Computed values

Sr2AlGeP [P2_1/m]
functional: r2SCAN+rVV10
Al–P nearest-neighbor distance: 2.27 angstrom
Al–Ge nearest-neighbor distance: 2.52 angstrom
Sr–P nearest-neighbor distance: 2.94 angstrom

Ca2Ni4SnGe3 [P-4m2]
functional: r2SCAN
unscreened Drude ħω_p: 4.69 eV
minimum Drude plasma frequency over polarization directions: 3.30 eV
lowest plasmon energy: 15.27 eV
−ε′/ε″ (633 nm): 0.67
percentage of solar radiation absorbed by an opaque slab: 37 %
daylight transmittance of a 10 nm film: 41 %

LaAsS [I4/mmm]
functional: r2SCAN
modulus of rigidity (G): 50.2 GPa
elastic modulus: 125 GPa
Poisson's ratio: 0.24
density: 5.73 g/cm³
modulus of hydrostatic compression: 80.9 GPa
elastic anisotropy (universal index): 0.25

SrNiAu11 [C2/m]
functional: r2SCAN
average Bader charge of Sr: 1.51 e
average Bader charge of Ni: 0.34 e
average Bader charge of Au: -0.17 e

SrIrO3 [R-3c]
functional: r2SCAN
electric field gradient (EFG) Vzz at strontium nuclei: 5.33 ×10²¹ V/m²
quadrupole asymmetry parameter for strontium: 0.00
Sr NQCC (absolute value): 39.3 MHz
highest nuclear quadrupole resonance frequency of strontium: 6.55 MHz
electric field gradient (EFG) Vzz at oxygen nuclei: 13.3 ×10²¹ V/m²
quadrupole asymmetry parameter for oxygen: 0.08

KNi2S3 [R-3m]
functional: r2SCAN
ΔE_hull: 13 meV per atom
cohesive energy (E_coh): 3.92 eV atom⁻¹
density: 3.45 g/cm³

Sc4NIBr4 [C2/m]
functional: r2SCAN+rVV10
absorption cross section per unit volume of a small sphere in water from 400 to 700 nm: 20 μm²/μm³
absorption cross section per unit volume of a small sphere in water from 700 to 1350 nm: 9.8 μm²/μm³

Ba2Ag4Sn3Sb [P-4m2]
functional: r2SCAN
K0: 54 GPa

CaSnSe2 [R-3m]
functional: r2SCAN+rVV10
cell volume per atom: 26.8 Å³ per atom

VO2 [P2_1/c]
functional: r2SCAN+U
cell volume per atom: 10.3 Å³ per atom
expt.: VO2 (C2/m): volume 11.42 Å³/atom (diffraction)

L21 Pd2HfIn
functional: r2SCAN
L*: 65
CIELAB a*: 13
colour coordinate b*: -2
CIE 1976 a,b chroma: 14

La2MoO6 [P2_1/c]
functional: r2SCAN
electron occupation of the 5d subshell per lanthanum atom: 1.1
lanthanum 5d band centre (filled states only, valence band top at zero): -2.52 eV
electron occupation of the 4f subshell per lanthanum atom: 0.2
lanthanum 4f band centre (filled states only, valence band top at zero): -1.49 eV
electron occupation of the 4d subshell per molybdenum atom: 3.3
molybdenum 4d band centre (filled states only, valence band top at zero): -4.03 eV